Calculated properties

Crystal & Space group & Case & Functional & Calculated band gap [eV] & experiment \\
\hline
Sc3Co6CdIn2 intermetallic & C2/m, No. 12 & - & DFT-LDA & 0.00 & - \\
magnesium zinc oxide (MgZn4O5) & I4/mmm, No. 139 & biaxially strained by +1.5% in the (100) plane & HSE06 hybrid DFT & 2.87 & Mg0.2Zn0.8O (wurtzite, P63mc): band gap 3.58 eV (film, 300 K, UV-Vis transmittance and reflectance) \\